[DFT-PBE] NbTaPdS6 (No. 8), neutral H interstitial defect (H_i), 27-atom cell, from the pure elements (remark: doubtful: it includes the strain energy of another functional's geometry): ΔEf = 0.1 eV
[DFT-PBEsol] Ba3Al2Si2 (Immm), (100) surface, 4.3 Å film: nearest-neighbor distance averaged over all atoms = 2.804 angstrom, film thickness t from the outermost nuclear positions = 3.162 angstrom, smallest interatomic separation = 2.360 angstrom
[DFT-PBEsol] FeB4 (Pnnm), (010) surface, 10.5 Å film (remark: doubtful): electron work function = 5.8 eV
[DFT-r2SCAN] fcc Ir (Fm-3m), (110) surface, 4.1 Å film: electron work function = 4.8 eV [experiment: work function = 5.42 eV (single crystal, (110) face, recommended value from a review of measurements)]
[DFT (LDA)] TiGe3S4Se4, ultrathin sheet (remark: doubtful: it includes the strain energy of another functional's geometry): ΔEf = -0.4 eV/atom
[AM05] stishovite (SiO2) (P42/mnm), (100) surface, 10.5 Å film (remark: doubtful: it includes the strain energy of another functional's geometry): surface energy per unit area = 1.4 J/m^2 [experiment: SiO2 (amorphous): mean surface energy = 0.26 J/m² (siloxane (Si-O-Si) surface)]
[DFT-r2SCAN] CuPt-ordered Ga2PAs, (11-20) facet, 4.0 Å film: conduction band minimum below the vacuum level = 3.5 eV
[PBEsol+D3(BJ)] Te2GeO6 (No. 14), (010) facet, 13.7 Å film (remark: doubtful: it includes the strain energy of another functional's geometry): surface energy per unit area = 1.0 J/m^2